Simulation summary

YS2 (yttrium disulfide) in P4/nmm, #129, (100)-oriented surface; r2SCAN+rVV10 (remark: perhaps lowered by a distortion); specific surface energy: 0.78 J/m^2
CaNb2O6 (calcium metaniobate) in C2/m, #12; r2SCAN+U; cell volume per atom: 13.8 Å3/atom [expt.: CaNb2O6 (Pbcn): volume = 12.41 Å³/atom (diffraction)]
WMo(BO3)2 in R-3, #148, temperature: 300, grain: 20; Boltzmann equation in r2SCAN+U; average phonon linewidth-to-frequency ratio at room temperature from the Boltzmann transport equation with r2SCAN+U: 0.60 %; off-diagonal share of the phonon thermal conductivity at room temperature in an r2SCAN+U BTE calculation: 0.77 %
LiMgBr3 in R-3; r2SCAN+rVV10; shear modulus: 15 GPa; Young modulus: 39 GPa
Sr7Al6HfO18 in R-3, #148, start: r²SCAN; GW (G₀W₀@r2SCAN); computed bandgap energy: 6.29 eV
Mg2TiB6 in P6/mmm, (0001) surface; r²SCAN; specific surface energy: 1.92 J/m^2
LiY6Al3S14 in P3, #143; HSE; computed minimum direct band gap: 3.76 eV
CaCu2 in P6_3/mmc, #194; r²SCAN; ratio of the two largest principal plasma energies (smaller/larger): 0.92; planar-surface α_s: 29 %; visible light transmittance of a film 10 nm thick: 42 %; −Re(ε)/Im(ε) at a wavelength of 800 nm: 1.20; reflectance (800 nm): 76 %; reflectance difference between polarizations at 800 nm: 1 points
GaSn9(310) surface in I-4, #82; r²SCAN; work function φ: 4.39 eV
PtSnS3 in R-3; r2SCAN+rVV10; incompressibility: 39 GPa
La3Cu3Sb4 in I-43d, #220; r²SCAN; density: 7.52 g cm⁻³; ΔE vs. competing phases: -6 meV per atom; cohesive energy: 4.31 eV atom⁻¹
MnNi4Ga3 in R-3m, #166; r²SCAN; shear modulus: 53 GPa; Young modulus: 144 GPa
TiTaC2 in P4/mmm, #123; G₀W₀@r2SCAN; G0W0 electron lifetime at 2 eV: 7.7 fs; G₀W₀ IMFP for 2 eV electrons: 3.4 nm; G₀W₀ IMFP for 5 eV electrons: 1.3 nm; G0W0 hole lifetime at 2 eV: 14.1 fs; inelastic scattering length of holes at 2 eV in the G0W0 approximation: 10.9 nm
Sb8Se9S3 in P-1, (012) surface; r2SCAN+rVV10; specific surface energy: 0.28 J/m^2
Hf4AsN4Br2(0001) surface in R-3m, #166; r2SCAN+D4; specific surface energy: 0.10 J/m^2
Li2MgAg in Fm-3m; r²SCAN; incompressibility: 36 GPa
SrNdGaO4 in Cmcm, #63; HSE (remark: 4f levels left out); computed bandgap energy: 4.83 eV
Mg3HgS4 in P-43m, #215; a model fitted to full electron-phonon transport (PBEsol, on bands fitted to HSE06's); maximum n-type power factor (direction-averaged, from a model fitted to full matrix elements): 3.1 μW/(cm K²)
low-temperature 2H-barium manganite; r²SCAN; heat of formation: -2.62 eV atom⁻¹
Mg11Zn(NO3)2(OH)14F8 in P1, #1; r2SCAN+rVV10; net spin moment: 0.00 Bohr magnetons per atom
Be2B3C2N7 in P1, #1; rev-vdW-DF2; heat of formation: -0.93 eV atom⁻¹
CsMg6Al5Te14 in P1; G₀W₀@r2SCAN; smallest direct energy gap from single-shot GW with r²SCAN orbitals and eigenvalues: 3.77 eV; smallest vertical gap minus band gap by single-shot GW on r2SCAN orbitals: 0.00 eV
Tl2CuCdScTe4 in P3m1, #156; r²SCAN; cell volume per atom: 31.4 Å3/atom
TiCoRuAl in F-43m, #216; GGA-PBEsol; cell volume per atom: 12.8 Å3/atom
LiC6 in P6/mmm; r2SCAN, from the Fermi surface; ⟨ω_p⟩: 5.89 eV [expt.: plasma energy = 5.5 eV (in the basal plane, optical reflectance)]
CaGa2N2(11-20) surface in P-6m2, #187; r²SCAN; ionisation energy: 2.83 eV
HgIn2GeP4 in I-42m, #121; HSE; heat of formation: -0.18 eV atom⁻¹
Li2W4O8I3Br7 in P-1; r2SCAN+rVV10, harmonic; lowest Γ-point optical phonon frequency (r2SCAN, negative if imaginary): 10 cm⁻¹; r2SCAN frequency of the highest-lying Γ phonon before the LO-TO correction: 1001 cm⁻¹; min. cell-doubling phonon freq. (r2SCAN, imaginary as negative): 4 cm⁻¹; r2SCAN most negative phonon frequency (0 if no imaginary modes): 0 cm⁻¹; phonon cutoff frequency from r2SCAN: 1001 cm⁻¹; mode-averaged phonon frequency ω_avg from the r2SCAN meta-GGA: 246 cm⁻¹
GeSi2As in P-3m1, temperature: 300; Boltzmann equation in r2SCAN+D4; average κ_L at room temperature (BTE, r2SCAN): 40.16 W/(m·K); lowest directional κ_L at room temperature (r2SCAN+vdW): 3.12 W/(m·K); anisotropy factor κ_lat(max)/κ_lat(min) at room temperature from the BTE with the r2SCAN meta-GGA: 18.80; average frequency-normalised phonon broadening at room temperature from r2SCAN including dispersion interactions: 0.4 %; fraction of the phonon thermal conductivity carried by interband tunneling at room temperature (r2SCAN BTE): 0.14 %
TiPdPb in P-4m2; Slack's formula on r2SCAN's elastic constants; phonon thermal conductivity at room temperature (Slack model): 0.6 W/(m·K)
CaMgZn4N4 in P-3m1, #164; r2SCAN with the gap of HSE06, with independent particles; film extinction coefficient at 193 nm: 1.34; film RI at 193 nm: 2.27
LiZnInP2 in P-4m2, #115, temperature: 300; r²SCAN; c-axis phonon thermal conductivity κ_ph at room temperature (Boltzmann transport equation, r²SCAN meta-GGA): 14.12 W/(m·K)